With DFT-r2SCAN, we obtain for Rb2LiAlF6 (space group No. 164) a volume of 14.6 Å³ per atom.
With r²SCAN+D4, we obtain for Si4H9Cl5 (space group No. 1) a volume of 18.4 Å³ per atom.
With r²SCAN+rVV10, we obtain for TlLuTeSe (space group No. 11) a volume of 30.2 Å³ per atom.
Calculations on Y2InGe2 (space group No. 127) with DFT-PBE yield a volume of 23.2 Å³ per atom.
With DFT-r2SCAN, we obtain for Sr4MnO5 (space group No. 63) a volume of 16.2 Å³ per atom.
With r²SCAN+U+rVV10, we obtain for Tl2NiCoCl6 (space group No. 123) a volume of 22.6 Å³ per atom.
Calculations on Mn2O3 (space group No. 12) with r²SCAN+U+rVV10 yield a volume of 10.6 Å³ per atom. Experimentally, Mn2O3 (Ia-3) has a volume of 10.45 Å³/atom (diffraction).
Calculations on CsCrCl3 (space group I4/mcm) with r²SCAN+U yield a volume of 26.8 Å³ per atom. As measured, CsCrCl3 (P63mc) has a volume of 28.38 Å³/atom (diffraction).
With DFT-r2SCAN, we obtain for Ra3Fe4O8Cl2 (space group No. 12) a volume of 18.6 Å³ per atom.
With DFT-r2SCAN, we obtain for CoPdAs (space group No. 129) a volume of 13.7 Å³ per atom.
With r²SCAN+rVV10, we obtain for NaMgVO4 (space group No. 148) a volume of 13.6 Å³ per atom.
With DFT-r2SCAN, we obtain for KAg(CN)2 (space group P-31m) a volume of 22.5 Å³ per atom. In experiments on KAg(CN)2 (P-31c), the volume is 23.02 Å³/atom (diffraction).